| Formula | Symmetry | Case | Functional | Remark | Result | observed |
|---|---|---|---|---|---|---|
| Sc3AlN4 | C2/m, No. 12 | - | PBE | - | atomic volume 11 Å^3/atom | - |
| low quartz (SiO2) | - | +3% axial strain in the [0001] direction | rigid-ion Morse (force field) | - | E_strain 3.470 meV atom⁻¹; uniaxial tensile stress (negative in compression) 2.850 GPa | - |
| SnMoO5 | Amm2, No. 38 | P = 15 GPa | PBEsol | - | atomic volume 13 Å^3/atom | - |
| α-PbO2-type SnO2 | Pbcn | - | r²SCAN+rVV10 | - | calculated direct band gap 2.028 eV | SnO2 (Pbcn): band gap 3.74 eV (film, optical transmission) |
| Ca4ZnO5 | I4/mmm, No. 139 | ε = +3% along [001], all other strain components zero | PBE | - | E_strain 6.389 meV atom⁻¹; uniaxial tensile stress (negative in compression) 5.056 GPa | - |
| Y2C2IBr | - | sheet | r²SCAN | - | D(E) averaged from about 0.2 eV below to about 0.2 eV above E_F 0.303 states/eV per atom | - |
| KLi6BiO6 | R-3m, No. 166 | +0.5% axial strain in the [1-100] direction | PBE+D4 | - | atomic volume 11 Å^3/atom | unstrained KLi6BiO6 (R-3m): volume 10.65 Å³/atom (293 K, diffraction) |
| HfZrSi4 | Pmma, No. 51 | - | PBE | - | D(E) averaged from about 0.4 eV below to about 0.4 eV above E_F 0.252 states/eV per atom | - |
| Cd3GeO4 | Cm | - | LDA | - | D(E) averaged from about 0.2 eV below to about 0.2 eV above E_F 0.181 states/eV per atom | - |
| ScPbPI2 | P-6m2 | - | r²SCAN+rVV10 | - | atomic volume 39 Å^3/atom | - |
| zinc-blende GaSb | F-43m | -0.75% biaxial strain in the (110) plane | PET-OMat-S+D3(BJ) (machine-learned potential) | - | E_strain 1.120 meV atom⁻¹; mean in-plane stress (negative in compression) -0.834 GPa | - |
| LaAuSb2 | P4/nmm, No. 129 | - | PBEsol | - | ρ 9.511 g/cm³; average nearest-neighbour interatomic distance 3.010 Å; a 4.420 Å; length of lattice vector c 10.36 Å; ⟨d_NN⟩ (Au site, 8-fold coordination) 2.983 Å | a = 4.436, c = 10.432 Å (diffraction) |
| Y2In3N5 | I4/mmm, No. 139 | - | PBE | - | calculated direct band gap 0.690 eV | - |
| ZrHfO4 | P-4m2, No. 115 | - | PBE | - | atomic volume 11 Å^3/atom | - |
| TiMo3N4 | P-6m2, No. 187 | +0.8% axial strain in the [11-20] direction | MACE-MPA-0 (machine-learned potential) | - | atomic volume 10 Å^3/atom | - |
| Ga5Al3N3As5 | P3m1 | - | LDA | - | calculated band gap 0.0 eV | - |
| Pb2BiTaO6 | Pmm2, No. 25 | - | HSE06 | - | calculated band gap 2.2 eV | - |
| 1T-PdTe2 | - | - | PET-OMAD-S (machine-learned potential) | - | lowest q = 0 optical phonon frequency ν_opt (minus sign if imaginary) 70.64 cm-1 | - |
| MgZnO2 | R-3m, No. 166 | - | PBEsol+D3(BJ) | - | calculated band gap 2.8 eV | MgZnO2 (alloy, P63mc): band gap 4.5 eV (film) |
| Zn4SSe2Te | Cm | - | LDA | - | atomic volume 23 Å^3/atom | - |
| ZrSnN2Cl2 | - | nanosheet | PBE | - | calculated direct band gap 1.657 eV | - |
| MgCdCo4O6 | P3m1, No. 156 | (0001)-plane biaxial strain: +2.25%, cell clamped out of plane | PBE | - | maximum local spin moment 2.559 Bohr magnetons; E_strain 9.614 meV atom⁻¹; mean in-plane stress (negative in compression) 5.372 GPa | - |
| CdSe | - | nanosheet | WC | - | calculated band gap 1.1 eV | - |
| FeAsS | P21/c, No. 14 | - | HSE06 | doubtful: the k-points may have missed a band edge, or a crossing of bands | calculated direct band gap 1.757 eV | band gap 0.78 eV |
| TaNb2Mn3Co6 | P63mc, No. 186 | - | PBE | - | maximum local spin moment 1.410 Bohr magnetons | - |
| CO2 | P6222, No. 180 | P = 6 GPa | HSE06 | - | calculated band gap 8.8 eV | - |
| TlInClBr | P4mm | - | LDA | doubtful | harmonic average of the effective mass of holes over crystal directions 0.224 m_0 | - |
| Ti4NbN5 | C2/m | -1% biaxial strain in the (010) plane | PBEsol | - | atomic volume 9 Å^3/atom | - |
| KCuH3 | I4/mcm, No. 140 | ε = +2.4% along [110], all other strain components zero | r²SCAN | doubtful: the gap is so narrow that the bands may be crossed or inverted | calculated direct band gap 0.149 eV | - |
| α-quartz-type GaAsO4 | P3121, No. 152 | +0.8% equibiaxial strain in (10-10) | PET-MAD-S 1.6 (machine-learned potential) | - | E_strain 0.412 meV atom⁻¹; mean in-plane stress (negative in compression) 0.619 GPa | - |
| Mn5SbO12 | C2/m, No. 12 | +3.6% equibiaxial strain in (001) | LDA+U | - | maximum local spin moment 3.491 Bohr magnetons | - |
| rutile TiO2 | P42/mnm | +2.4% biaxial strain in the (110) plane | PW91 | - | harmonic average of the effective mass of holes over crystal directions 3.086 m_0 | unstrained TiO2 (anatase, I41/amd): hole mass 0.8 m_e |